Computed values

formula & symmetry & system & observed & method & remark & result \\
\hline
Hf$_{2}$FePtSb$_{2}$ & #122 & - & - & PBEsol & - & stiffness matrix element C13 101.4 GPa; stiffness matrix element C33 259.1 GPa; stiffness matrix element C44 74.13 GPa; ν$_{VRH}$ 0.293; isotropic aggregate V$_{P}$ 4.579 km s⁻¹; v$_{t}$ (polycrystal) 2.477 km s⁻¹ \\
Mg$_{6}$S$_{5}$Se (010) surface & #12 & 16.6 Å film & - & HSE06 & - & conduction band minimum below the vacuum level 2.96 eV \\
CaMg$_{2}$AsSb (11$\bar{2}$0) surface & #156 & 11.2 Å film & - & HSE06 & - & valence band maximum below the vacuum level 4.72 eV \\
RbCaCl$_{3}$ & #161 & neutral Ca-on-Rb antisite defect ($\mathrm{Ca_{Rb}}$), 40-atom cell, from the pure elements & - & HSE06 & doubtful: it includes the strain energy of another functional's geometry & defect formation energy 1.87 eV \\
TiRhSi & - & (100)-cut slab, about 12 Å thick & - & r2SCAN & - & DOS near E$_{F}$ (about ±0.2 eV) 0.669 states/eV per atom \\
Zr3GeO8 & P-43m & - & Zr3GeO8 (I-42m): volume 10.91 Å³/atom (diffraction) & HISS & - & cell volume per atom 10.6 Å³ per atom \\
Mn4Co3Ni & I4/mmm & - & - & r2SCAN & - & cell volume per atom 11.7 Å³ per atom \\
CaH2O2 & P-3m1 & neutral O vacancy, 45-atom cell & - & DD-RSH-CAM & - & theoretical largest spacing between adjacent energy levels near the Fermi level 7.782 eV; theoretical energy gap between occupied and unoccupied states 7.782 eV \\
Ca$_{3}$Pd$_{4}$Al$_{4}$ & #121 & Zn dopant on a Pd site ($\mathrm{Zn_{Pd}}$), 1 in 12 & - & HSE06 & - & substitutional energy 1.47 eV \\
L12 NbRu3 & Pm-3m & - & - & r2SCAN & - & DOS near E$_{F}$ (about ±0.2 eV) 1.032 states/eV per atom; average Fermi velocity 5.146 10⁵ m/s \\
Hf$_{5}$ZrZn$_{2}$P$_{2}$ & #8 & - & - & PBEsol & - & theoretical energy gap 0.00 eV \\
MgZnW$_{2}$O$_{8}$ & #3 & - & - & HSE06 & - & theoretical density 7.346 g/cc; ⟨d$_{NN}$⟩ 1.871 Å; average distance from Zn to its 6 nearest neighbors 2.122 Å; average distance from Mg to its 6 nearest neighbors 2.103 Å \\